Simulation summary

Formula, Space group, Case, Method, Remark, Atomic volume [Å3/atom], observed
CsTe2Se6, R-3m, -, PET-MAD-S 1.6 (machine-learned potential), -, 35.6, -
B2 LiMg, Pm-3m, -, DFT-PBEsol, -, 19.9, -
CsPbICl2, P4/mmm, -, DFT-PBE, -, 42.6, -
Ag3Cu2NiSn2, R3m, at 12 gigapascals, DFT (LDA), -, 14.4, -
Pu2C3-type La2C3, -, -1% [111] uniaxial strain, MACE-MPA-0 (machine-learned potential), -, 17.2, unstrained La2C3 (I-43d): volume 17.14 Å³/atom (diffraction)
RuCoNi2Si8, P2/m, "biaxial ε∥ = -1%, (001) plane", DFT (LDA), -, 12.9, -
ZnTe, F-43m, "biaxial ε∥ = +1.5%, (001) plane", DFT-PBEsol, -, 28.3, unstrained ZnTe (F-43m): volume 28.08 Å³/atom (diffraction)
ordered ZnSe0.5Te0.5, P3m1, "biaxial ε∥ = -0.5%, (11-20) plane", PET-MAD-S 1.6 (machine-learned potential), -, 25.5, -
Mg3CuS4, P-6m2, -, DFT-PBE, doubtful, 21.2, -
Pt6InBi, P4/mmm, +0.75% [001] uniaxial strain, DFT-PBE, -, 17.3, -
TiO2, P42/nmc, -, PET-OMAD-S (machine-learned potential), -, 9.6, TiO2 (P42/mnm): volume 10.40 Å³/atom (diffraction)
ordered Si0.5Ge0.5, P-3m1, "biaxial ε∥ = +4.5%, (0001) plane", revPBE, -, 24.2, -
ZrMnSn2, Pmm2, opposite spins on successive (001) layers, DFT-PBE, -, 21.9, -
cubic SrZrO3, Pm-3m, at 7.5 gigapascals, DFT-PBE, -, 13.9, SrZrO3 (Pnma) at ambient pressure: volume 13.79 Å³/atom (diffraction)
alpha-Fe2O3, R-3c, "biaxial ε∥ = +1.5%, (0001) plane", rigid-ion Morse (force field), -, 9.7, unstrained Fe2O3 (R-3c): volume 10.06 Å³/atom (diffraction)
ordered W0.5Mo0.5O3, P21/m, -, r²SCAN+rVV10, -, 12.3, -
SnSi2, P-3m1, -, DFT-PBEsol, -, 24.0, -
AgAu2, Immm, -, DFT-PBEsol, -, 16.8, -
wurtzite CdTe, -, -, SCAN, -, 34.9, CdTe (F-43m): volume 34.01 Å³/atom (diffraction)
RbBiSe2, R-3m, -, DFT-PBE, -, 33.1, -
Ti2CS2, I4/mmm, -, r²SCAN+rVV10, -, 17.7, -
fcc Ir, Fm-3m, -, DFT-PBE, -, 14.5, volume 14.15 Å³/atom (diffraction)
Hf2NbO6, P-3m1, -, MACE-MPA-0 (machine-learned potential), -, 10.8, -
AgCu3V4O12, Immm, -, PBE+U, -, 10.1, "AgCu3V4O12 (Im-3): volume 9.64 Å³/atom (300 K, diffraction)"